{"compound": "orthorhombic MnFeB2", "space_group": "Amm2, orthorhombic", "method": "r2SCAN meta-GGA", "lattice constant a [Å]": 2.928, "lattice constant b [Å]": 2.962, "lattice constant c [Å]": 7.658}
{"compound": "rhombohedral SnGe3", "space_group": "R3m, rhombohedral", "system": "point defect P(Ge) (next to 4 Ge), 8.33% P substitution", "method": "r2SCAN meta-GGA", "lattice constant a [Å]": 4.199, "lattice constant c [Å]": 20.33, "mean distance from the doped site to its 4 nearest neighbours [Å]": 2.499, "change in volume per atom [%]": 0.101}
{"compound": "tetragonal V5RhPt4", "space_group": "P4/mmm, tetragonal", "method": "r2SCAN meta-GGA", "lattice constant a [Å]": 2.689, "lattice constant c [Å]": 19.20, "density [g/cm³]": 13.61, "mean distance to the nearest neighbour [Å]": 2.674, "shortest distance between two atoms [Å]": 2.639}
{"compound": "orthorhombic BaCu2Te2", "space_group": "Pnma, orthorhombic", "system": "point defect Se(Te) (site 1 of 2), 1 out of 16", "method": "r2SCAN meta-GGA", "lattice constant a [Å]": 10.12, "lattice constant b [Å]": 4.434, "lattice constant c [Å]": 11.41, "mean distance from the doped site to its 4 nearest neighbours [Å]": 2.537, "change in volume per atom [%]": -1.069}
{"compound": "tetragonal Fe2Ni9As", "space_group": "P4/mmm, tetragonal", "system": "point defect Bi(As), 1 out of 4", "method": "DFT (PBEsol)", "lattice constant a [Å]": 3.525, "lattice constant c [Å]": 10.61, "mean distance from the doped site to its 12 nearest neighbours [Å]": 2.616, "change in volume per atom [%]": 1.891}
{"compound": "tetragonal HfNi12Al3", "space_group": "P4/mmm, tetragonal", "system": "point defect Ag(Ni) (site 3 of 5), 2.08% Ag substitution", "method": "DFT (PBEsol)", "lattice constant a [Å]": 3.593, "lattice constant c [Å]": 14.12, "mean distance from the doped site to its 12 nearest neighbours [Å]": 2.577, "change in volume per atom [%]": 0.916}
{"compound": "FeGa3", "space_group": "P42/mnm", "system": "Na substituting for Ga (3-fold site), 1 in 24", "method": "DFT (PBEsol)", "lattice constant a [Å]": 6.170, "lattice constant c [Å]": 6.599, "mean distance from the doped site to its 3 nearest neighbours [Å]": 2.689, "change in volume per atom [%]": 1.915}
{"compound": "2H-barium nickelate", "method": "HSE06 hybrid DFT", "lattice constant a [Å]": 5.645, "lattice constant c [Å]": 4.775, "density [g/cm³]": 6.150, "mean distance to the nearest neighbour [Å]": 2.050, "shortest distance between two atoms [Å]": 1.855, "expt.": "a = 5.64, c = 4.81 Å (2H hexagonal perovskite, powder, 300 K, XRD)"}
{"compound": "monoclinic MgPb3S4", "space_group": "C2/m, monoclinic", "system": "point defect P(S) (site 4 of 5), 1 out of 24", "method": "DFT (PBEsol)", "lattice constant a [Å]": 6.976, "lattice constant b [Å]": 4.018, "lattice constant c [Å]": 26.98, "mean distance from the doped site to its 6 nearest neighbours [Å]": 2.779, "change in volume per atom [%]": -0.100}
{"compound": "NbMoO4", "space_group": "I-4m2", "method": "r2SCAN meta-GGA", "lattice constant a [Å]": 3.979, "lattice constant c [Å]": 8.539}
{"compound": "orthorhombic Rh5Sn", "space_group": "Cmmm, orthorhombic", "method": "r2SCAN meta-GGA", "lattice constant a [Å]": 3.873, "lattice constant b [Å]": 11.65, "lattice constant c [Å]": 3.892, "density [g/cm³]": 11.98, "mean distance to the nearest neighbour [Å]": 2.695, "shortest distance between two atoms [Å]": 2.655}
{"compound": "La2InGa4Al3", "space_group": "P-4m2", "system": "Au substituting for Ga (site 1 of 3), 1 in 12", "method": "r2SCAN meta-GGA", "lattice constant a [Å]": 4.495, "lattice constant c [Å]": 10.59, "mean distance from the doped site to its 4 nearest neighbours [Å]": 2.545, "change in volume per atom [%]": -0.229}
{"compound": "tetragonal lead titanate", "system": "point defect Mn(Ti), 1 out of 8", "method": "r2SCAN meta-GGA", "lattice constant a [Å]": 3.853, "lattice constant c [Å]": 4.331, "mean distance from the doped site to its 5 nearest neighbours [Å]": 1.883, "change in volume per atom [%]": -2.924}
{"compound": "tetragonal Rb2MoBr5I", "space_group": "I4mm, tetragonal", "method": "r2SCAN meta-GGA", "lattice constant a [Å]": 7.466, "lattice constant c [Å]": 11.31}
{"compound": "rhombohedral BaZrP2", "space_group": "R-3m, rhombohedral", "method": "r2SCAN meta-GGA", "lattice constant a [Å]": 3.993, "lattice constant c [Å]": 21.73}
{"compound": "trigonal HfZrSn", "space_group": "P31m, trigonal", "system": "point defect Ti(Hf), 1 out of 9", "method": "r2SCAN meta-GGA", "lattice constant a [Å]": 7.710, "lattice constant c [Å]": 3.913, "mean distance from the doped site to its 4 nearest neighbours [Å]": 2.780, "change in volume per atom [%]": -0.794}